DFT results

Task: estimate the PW91 result for the (010) facet of intermetallic Au<sub>3</sub>Ag (C2/m) (8.6-Å-thick slab) (remark: doubtful: it includes the strain energy of another functional's geometry).
Answer: surface energy 1.2 J/m²

Task: estimate the r2SCAN result for the (100) facet of AsGa<sub>3</sub>PSb (Imm2) (10.1-Å-thick slab) (remark: doubtful: it includes the strain energy of another functional's geometry).
Answer: surface energy 0.7 J/m²

Q: What does LDA give for a sheet of 3R-WS2 (R3m) (1 layer)?
A: The ionization energy is 5.9 eV.
Measurements on WS2 (R3m) find an ionisation energy of 5.74 eV (film, 1 layer).

Q: What does r2SCAN give for a substitutional oxygen impurity at the nitrogen site in HLi<sub>4</sub>N (I4<sub>1</sub>/a) (site fraction 1/10)?
A: The lattice constant a is 4.827 Å, the lattice constant c is 9.816 Å, the mean distance from the doped site to its 8 nearest neighbours is 2.064 Å and the change in volume per atom is -0.374 %.

Q: What does PBEsol give for the (11-20) surface of Al2PSb (P3m1) (12.3 Å film)?
A: The surface energy is 0.5 J/m².

Task: estimate the LDA result for a sheet of tolbachite (CuCl2) (C2/m) (2 layers).
Answer: magnetic moment 0.0 μB per atom

Task: estimate the PBE result for the (100) surface of LaSbTe (P4/nmm) (6.6 Å film).
Answer: mean distance to the nearest neighbour 3.151 Å, distance between the film's outermost nuclei 4.480 Å and shortest distance between two atoms 3.097 Å

Q: What does HSE06@PBE give for the (10-10) facet of wurtzite BeO (18.7-Å-thick slab)?
A: The theoretical band gap is 7.4 eV.
When bulk BeO (P63mc) is measured, the band gap is 10.6 eV.